Calculations on the (110) surface of Pt (Fm-3m) (9.7 Å film) with PBEsol yield a density of states within about 0.2 eV of the Fermi level of 1.785 states/eV per atom.
With PBEsol, we obtain for CoCu4 (100) (C2/m) (3.7 Å thick film) a mean distance to the nearest neighbour of 2.445 Å, a distance between the film's outermost nuclei of 2.612 Å and a shortest distance between two atoms of 2.439 Å.
With PBE+D3(BJ), we obtain for tetragonal BaSnF4 a lattice constant a of 4.405 Å, a lattice constant c of 10.88 Å, a density of 5.223 g/cm³, a mean distance to the nearest neighbour of 2.347 Å and a mean spacing of the layers of 10.88 Å. Measurements on it find a = 4.354 Å (tetragonal ordered fluorite-type, powder, diffraction) and a density of 5.15 g/cm³ (tetragonal, X-ray density).
Calculations on MoGeSi (Pmn21) with PET-OMat-S (machine-learned potential) yield a shear modulus (Hill average) of 108.3 GPa and a Young's modulus (Hill average) of 266.6 GPa.
With LDA, we obtain for CuGaS2 (Pmn21) a density of states within about 0.4 eV of the Fermi level of 0.059 states/eV per atom.
With SevenNet-l3i5 (machine-learned potential), we obtain for CoNiAsSb (P3m1) a bulk modulus of 127 GPa.
Calculations on HfSi2N4 (Cc) with PBEsol yield a calculated band gap of 1.84 eV.
With PW91, we obtain for Sr3CrN3 (P63/m) (remark: doubtful: it includes the strain energy of another functional's geometry) a formation energy of -0.87 eV per atom.
Calculations on ordered Sn0.5Ge0.125Si0.375 (Pmm2) with PBEsol yield a bulk modulus of 51 GPa.
With PBEsol, we obtain for hcp Au (P63/mmc) a lattice constant a of 2.877 Å, a lattice constant c of 4.828 Å, a density of 18.90 g/cm³, a mean distance to the nearest neighbour of 2.877 Å and a shortest distance between two atoms of 2.877 Å. In experiments on it, a = 2.9, c = 4.88 Å (diffraction). In experiments on Au (fcc, Fm-3m), the density is 19.32 g/cm³ (273 K).
Calculations on Cd3SSeTe (100) (Imm2) (8.9 Å thick film) with PBEsol (remark: doubtful: it includes the strain energy of another functional's geometry) yield a surface energy of 0.30 J/m².
Calculations on HfSnSi2O8 (Fmm2) with PBEsol (remark: doubtful: the cell and its end members may not have kept one structure) yield an energy of mixing from HfSiO4 and SnSiO4 in the Fmmm structure of -13.93 meV/atom.
Calculations on ZnZrO3 (R3c) with revPBE yield an electron effective mass of 0.53 electron masses.
With optB88-vdW, we obtain for Pt2Si3 (0001) (P63/mmc) (6.0 Å thick film) (remark: doubtful: it includes the strain energy of another functional's geometry) a surface energy of 1.27 J/m².
With PBE+D3, we obtain for Na3Li5Se4 (P-43m) a mean electronic relative permittivity of 4.126, a long-wavelength refractive index (mean over directions) of 2.031 and a birefringence (extraordinary less ordinary index) of 0.000.
Calculations on HfMoCN (11-20) (P3m1) (7.4 Å thick film) with PBEsol yield a mean distance to the nearest neighbour of 2.093 Å, a distance between the film's outermost nuclei of 6.074 Å and a shortest distance between two atoms of 1.980 Å.
With PBE, we obtain for chlorine on the nitrogen site (site 2 of 4) in W6MoN7 (P-6m2) (doped with 14.3% chlorine) a density of states within about 0.4 eV of the Fermi level of 0.490 states/eV per atom.
Calculations on ordered Hf0.2Zr0.8N (001) (I4/m) (4.5 Å thick film) with PBEsol yield a surface energy of 1.69 J/m².
Calculations on In3NAs2 (P3m1) with PBEsol yield a lattice constant a of 4.028 Å and a lattice constant c of 10.09 Å.
With optB86b-vdW, we obtain for a (110) film of NiFe (about 9 Å thick ({100} on the underlying cubic axes)) a density of states within about 0.2 eV of the Fermi level of 0.969 states/eV per atom, a spin polarisation near the Fermi level of -60.07 % and a largest spin moment on one atom of 2.948 μB.
With rVV10, we obtain for a 2D sheet of PbSnO2 (I-4m2) (2-layer stack) a calculated smallest direct gap of 1.360 eV.
Calculations on the (001) surface of BaPtSi (P213) (13.3 Å film) with PBE (remark: doubtful: it includes the strain energy of another functional's geometry) yield a surface energy of 0.98 J/m².
With PET-OMAD-S (machine-learned potential), we obtain for a neutral phosphorus vacancy in TiP (Fm-3m) (32-atom host supercell, P-rich regime) a formation energy of 2.57 eV.
With LDA, we obtain for bismuth on the sulfur site (3-fold site) in Sb2S3 (C2/m) (1-in-18 replacement) a substitution energy of 1.21 eV.
Calculations on germanium on the gallium site in ZnAlGaSe4 (I-4) (1-in-5 replacement) with PBEsol yield a substitution energy of 1.68 eV.
Calculations on ordered Hf0.5Ti1.5N (010) (Amm2) (6.9 Å thick film) with r2SCAN yield a work function of 3.60 eV.
With SevenNet-l3i5 (machine-learned potential), we obtain for neutral gallium on the aluminum site in In2GaAlP4 (R3m) (32-atom supercell, elemental reference states) a formation energy of 0.45 eV.
Calculations on CsICl2 (11-20) (R-3m) (6.0 Å thick film) with PBE+D3(BJ) (remark: doubtful: it includes the strain energy of another functional's geometry) yield a surface energy of 0.16 J/m².
With RPBE, we obtain for the (100) surface of YNi2B2C (I4/mmm) (3.5 Å film) a density of states within about 0.2 eV of the Fermi level of 0.563 states/eV per atom.
With PBE, we obtain for Cs4TlIn3I8 (P-3m1) an electron effective mass of 0.41 electron masses.
With PBE, we obtain for a neutral Li interstitial in SnSi6Ge7 (Cm) (42-atom cell, from the pure elements) a formation energy of 0.13 eV.
Calculations on GeSi3C3Sn (P3m1) with r²SCAN+SOC (remark: doubtful: it includes the strain energy of another functional's geometry) yield a formation energy of 0.30 eV per atom.